According to MACE-MPA-0 (machine-learned potential), HfWSi4 (P2/c) has an average volume per atom of 14.7 Å³ per atom.
At the PET-OMat-S (machine-learned potential) level, hexagonal Fe5La (P6/mmm, No. 191) shows an average volume per atom of 15.4 Å³ per atom.
At the PBEsol level, hcp Y shows an average volume per atom of 31.3 Å³ per atom. Measurements on it find a volume of 33.79 Å³/atom (diffraction).
At the PBE level, orthorhombic ordered W0.5Mo0.5 (Cmmm, No. 65) (-1% isotropic strain within the (100) plane) shows an average volume per atom of 15.8 Å³ per atom.